Computed values

As measured, unstrained Si (Fd-3m) has a highest zone-centre phonon of 520.9 cm⁻¹ (Raman). Si-XII (under biaxial strain of +2% in the (0001) plane, other dimensions fixed) was studied in spline MEAM (force field) (remark: doubtful: the cells may differ in a second way, such as a distortion that only some of them made, so their differences needn't come from the stated change; without LO-TO splitting), where its top zone-centre optical mode equals 584 cm⁻¹. Within PET-MAD-S 1.6 (machine-learned potential), Ag2FBr [R-3m] (remark: without LO-TO splitting) is found to have a top zone-centre optical mode of 168 cm⁻¹. As measured, Si0.5Ge0.5 (diamond-type random alloy, Fd-3m) has a highest zone-centre phonon of 490 cm⁻¹ (film, 300 K, Raman scattering). ordered Si₀.₅Ge₀.₅ [P3m1] (uniaxially strained by -1% along [11̄00]) was studied in PET-OMAD-S (machine-learned potential) (remark: without LO-TO splitting), where its top zone-centre optical mode equals 461 cm⁻¹. ordered Cd₀.₅Zn₀.₅P₂ [F222] was studied in PET-OMat-S (machine-learned potential) (remark: without LO-TO splitting), where its top zone-centre optical mode equals 452 cm⁻¹.